DFT results

formula & space group & system & functional & remark & highest phonon wavenumber at q = 0 (without LO–TO splitting) [cm⁻¹] & expt. \\
\hline
PdSn & P63/mmc & - & SOGGA & without LO-TO splitting & 227 & - \\
tetragonal Mg1 Se2 Zn1 & P$\bar{4}$m2, #115 & - & DFT (PBEsol) & without LO-TO splitting & 303 & - \\
C6N4 & P21/c & at 1 GPa & r²SCAN+D3(BJ) & without LO-TO splitting & 2338 & - \\
rhombohedral Ca1 Pt3 Sr1 Zn1 & R3m, #160 & - & DFT (PBEsol) & without LO-TO splitting & 228 & - \\
orthorhombic K3 S2 Se2 V1 & Cmm2, #35 & - & DFT (r2SCAN) & without LO-TO splitting & 486 & - \\
orthorhombic Br1 Ge1 I1 & Pmn2$_1$, #31 & - & rVV10 & without LO-TO splitting & 164 & - \\
monoclinic S3 Zr1 & P2$_1$/m, #11 & +1.5% strain applied along the [100] axis & rev-vdW-DF2 & without LO-TO splitting & 505 & unstrained S3 Zr1 (P21/m): highest zone-centre phonon 529 cm⁻¹ (298 K, Ag mode, Raman) \\
rhombohedral P2 Sc1 Ti1 & R$\bar{3}$m, #166 & under 20 GPa pressure & MACE-MPA-0 (machine-learned potential) & without LO-TO splitting & 421 & - \\
cubic Pd1 Rh1 Sc2 & Fm$\bar{3}$m, #225 & - & PET-MAD-S 1.6 (machine-learned potential) & without LO-TO splitting & 252 & - \\
tetragonal Pd1 Rh1 Ta2 & P4/mmm, #123 & - & PET-OMat-S (machine-learned potential) & without LO-TO splitting & 181 & - \\
rhombohedral As1 La1 S1 Sr1 & R3m, #160 & +3.6% [11$\bar{2}$0]/[0001] shear strain & DFT (PBEsol) & without LO-TO splitting & 211 & - \\
CrB-type YGe & - & - & AM05 & without LO-TO splitting & 213 & - \\
rhombohedral Ga1 In3 S3 Se3 & R3, #146 & ε$_{biax}$ = -3% in the (0001) plane & DFT (PBEsol) & without LO-TO splitting & 302 & - \\
defect stannite ZnIn$_2$Se$_4$ & - & - & DFT (r2SCAN) & without LO-TO splitting & 223 & - \\
orthorhombic Cr1 Ta3 & Immm, #71 & - & MACE-MPA-0 (machine-learned potential) & without LO-TO splitting & 230 & - \\
rhombohedral N2 Zr3 & R$\bar{3}$m, #166 & -1.2% strain applied along the [1$\bar{1}$00] axis & DFT (PBEsol) & without LO-TO splitting & 501 & - \\
trigonal C2 Ge1 Sn1 V2 & P3m1, #156 & at the lattice parameters of GeSi$_2$C$_2$Sn & DFT (r2SCAN) & doubtful: the cells may be in different spin or electronic states, so their differences needn't come from the stated change; without LO-TO splitting & 687 & - \\
SO2 & Aea2 & at 3 GPa & PET-OMAD-S+D3(BJ) (machine-learned potential) & without LO-TO splitting & 1262 & SO2 (Aea2) at ambient pressure: highest zone-centre phonon 1322 cm⁻¹ (infrared absorption) \\
tetragonal As1 B2 P1 & P$\bar{4}$m2, #115 & - & DFT (r2SCAN) & without LO-TO splitting & 767 & - \\
rhombohedral Au1 F6 K1 & R$\bar{3}$m, #166 & - & DFT (r2SCAN) & without LO-TO splitting & 625 & - \\
orthorhombic Ge4 Se1 Te3 & Cmmm, #65 & - & hybrid DFT (HSE06) & without LO-TO splitting & 180 & - \\
hexagonal Ag1 Lu1 Zn1 & P$\bar{6}$2m, #189 & - & DFT (r2SCAN) & without LO-TO splitting & 178 & - \\
tetragonal Al3 Pt2 & I4/mmm, #139 & - & DFT (r2SCAN) & without LO-TO splitting & 421 & - \\
GaAl5N5Sb & R3 & - & SG4 & without LO-TO splitting & 689 & - \\
GaIn4N5 & I-4m2 & - & hybrid DFT (HSE06) & without LO-TO splitting & 636 & - \\
tetragonal Co2 Hf1 Si2 & I4/mmm, #139 & +2% biaxial strain in (110), no Poisson relaxation & DFT (PBEsol) & without LO-TO splitting & 491 & - \\
triclinic Al1 Cl7 Se1 & P1, #1 & under 6 GPa pressure & MACE-MPA-0+D3(BJ) (machine-learned potential) & without LO-TO splitting & 548 & - \\
rhombohedral Be1 S3 Te2 Zn4 & R3m, #160 & +2% biaxial strain in (10$\bar{1}$0), no Poisson relaxation & DFT (PBEsol) & without LO-TO splitting & 483 & - \\
B5N3P2 & Imm2 & - & DFT (r2SCAN) & without LO-TO splitting & 1075 & - \\
RbIn4I5 & I4/m & +1.5% biaxial strain in the (001) plane & DFT (PBEsol) & without LO-TO splitting & 114 & - \\
MnCo2Ge & Fm-3m & at 7.5 GPa & HISS & doubtful: the run may have ended in a false, metastable or unconverged electronic or spin state; without LO-TO splitting & 310 & - \\
orthorhombic Ba4 Ge1 O8 Si1 & Pmn2$_1$, #31 & under 16 GPa pressure & DFT (PBEsol) & without LO-TO splitting & 964 & - \\